First-principles data

Q: What does SCAN give for orthorhombic Sn2GeSiSe8 (Cmm2) (remark: doubtful: it includes the strain energy of another functional's geometry)?
A: The energy of formation is -0.05 eV/atom.

Task: estimate the LAK result for rhombohedral Li4Rh2HgPb (R3m).
Answer: density of states within about 0.2 eV of the Fermi level 0.328 states/eV per atom

Task: estimate the PET-OMat-S (machine-learned potential) result for tetragonal CdHgZn2Te4 (I-4).
Answer: bulk modulus 38 GPa

Q: What does PBEsol give for orthorhombic MgAg2 (Cmcm) (under an applied pressure of 12 GPa) (remark: without LO-TO splitting)?
A: The top optical phonon is 317 cm-1.

Task: estimate the PW91 result for NiCu2Zn (P4/mmm).
Answer: energy of formation -0.12 eV/atom

In the lab, Ba2BiTaO6 (R-3) shows a band gap of 3.2 eV (film, 40 nm, optical absorption).
Q: What does r2SCAN+rVV10 give for rhombohedral Ba2BiTaO6 (+1% (0001) biaxial strain)?
A: The computed band gap is 2.84 eV.

Task: estimate the PET-MAD-S 1.6 (machine-learned potential) result for trigonal SnSi5C6 (P3m1).
Answer: bulk modulus 197 GPa

Task: estimate the PET-MAD-S 1.6 (machine-learned potential) result for tetragonal TaNbCN (P4/mmm).
Answer: shear modulus (Hill average) 117.4 GPa, Young's modulus (Hill average) 304.1 GPa, elastic constant C11 384.9 GPa, elastic constant C12 267.2 GPa, elastic constant C13 83.48 GPa and elastic constant C33 590.1 GPa

Q: What does r2SCAN give for KMgBi (P4/nmm)?
A: The energy of formation is -0.61 eV/atom.

Q: What does PBEsol give for monoclinic TaW5Mo2 (Pm) (+2% (010) biaxial strain)?
A: The density of states within about 0.2 eV of the Fermi level is 0.435 states/eV per atom, the energy relative to the unstrained cell is 18.52 meV/atom and the mean in-plane stress, positive in tension is 9.135 GPa.

Q: What does PBEsol give for trigonal SnSi7C4Ge4 (P3m1) (+1.6% (0001) biaxial strain)?
A: The computed band gap is 0.00 eV.

Q: What does PBEsol give for tetragonal In2Te5 (diindium pentatelluride) (I4/m) (+2.25% strain along the [001] axis, no transverse cell relaxation) (remark: without LO-TO splitting)?
A: The top optical phonon is 183 cm-1.

Q: What does PBEsol give for tetragonal SnSiO4 (I4_1md) (-2.4% (001) biaxial strain)?
A: The volume is 9.7 Å³/atom.

In experiments on Te (P3121), the volume is 33.99 Å³/atom (diffraction).
Q: What does r2SCAN+D3(BJ) give for trigonal tellurium?
A: The volume is 34.0 Å³/atom.

Q: What does PBE give for Sc2In3GaN6 (P4mm) (remark: doubtful: the gap is so narrow that the bands may be crossed or inverted)?
A: The computed band gap is 0.06 eV.

Task: estimate the LDA result for cubic InSn3 (Fm-3m) (ε_[111] = +1.6%, uniaxial) (remark: doubtful).
Answer: mean Fermi velocity 10.56 10⁵ m/s

Task: estimate the PBE result for La2Ag3Pd3Al4 (Amm2).
Answer: energy of formation -0.61 eV/atom

Experimentally, TaS2 (phase not stated) has a formation enthalpy of -84.6 kcal/mol (298 K).
Task: estimate the revPBE result for orthorhombic TaS2 (tantalum disulphide) (Pnnm).
Answer: energy of formation -0.87 eV/atom

Task: estimate the PBE result for CsCl-type LuHg (Pm-3m).
Answer: elastic constant C44 39.58 GPa, Poisson's ratio (Hill average) 0.318, longitudinal speed of sound in a polycrystal 2.944 km/s, transverse speed of sound in a polycrystal 1.520 km/s and elastic Debye temperature 175.0 K

Task: estimate the PBE0@PBE result for trigonal CaMg2Bi2 (P-3m1).
Answer: computed band gap 1.57 eV

Q: What does PBE give for fluorite-type Al2Cu?
A: The lowest optical phonon at the zone centre (negative if imaginary) is 262.8 cm⁻¹.

Task: estimate the PET-OMAD-S (machine-learned potential) result for orthorhombic GeSi9 (Imm2).
Answer: shear modulus (Hill average) 49.57 GPa, Young's modulus (Hill average) 124.6 GPa, Poisson's ratio (Hill average) 0.257, Vickers hardness (empirical estimate) 7.486 GPa, longitudinal speed of sound in a polycrystal 7.541 km/s and transverse speed of sound in a polycrystal 4.312 km/s

Q: What does PBE give for orthorhombic TaSbO5 (Cmcm) (under an applied pressure of 4.5 GPa)?
A: The computed band gap is 1.75 eV.

Task: estimate the MACE-MPA-0 (machine-learned potential) result for ZrWO5 (I4mm) (at 5 GPa) (remark: doubtful: it relaxed to a cell whose proportions differ from the given one's by over 8%).
Answer: volume 19.0 Å³/atom

Task: estimate the PBE result for cubic Na2KTlF6 (Fm-3m).
Answer: hole mass (harmonic mean over directions) 1.852 m_e

Q: What does PBEsol give for orthorhombic Fe4Ni (Fmmm) (+2% (001) biaxial strain)?
A: The longest distance from Fe to its first shell of neighbours is 2.461 Å and the strain normal to the (001) plane is -1.560 %.

Task: estimate the PET-OMat-S (machine-learned potential) result for rock-salt LiCl (Fm-3m) (+0.8% uniaxial strain along [001]).
Answer: energy relative to the unstrained cell 0.131 meV/atom and uniaxial stress, positive in tension 0.295 GPa

Q: What does PBEsol give for orthorhombic Ge3Si7 (Imm2) (+0.8% (001) biaxial strain)?
A: The volume is 21.0 Å³/atom.

Q: What does r2SCAN give for In4O4TeSe (Cmmm) (on the lattice of Bi4O4TeSe)?
A: The density of states within about 0.2 eV of the Fermi level is 0.246 states/eV per atom.

Task: estimate the PET-MAD-S 1.6 (machine-learned potential) result for tetragonal Au4NI (I-4m2) (remark: without LO-TO splitting).
Answer: top optical phonon 504 cm-1

Task: estimate the HSE06@PBE result for HfSi2O6 (C222).
Answer: computed smallest direct gap 6.887 eV

Task: estimate the PET-OMat-S (machine-learned potential) result for TaTi2CoSi4 (Pmmm).
Answer: lowest optical phonon at the zone centre (negative if imaginary) -173.9 cm⁻¹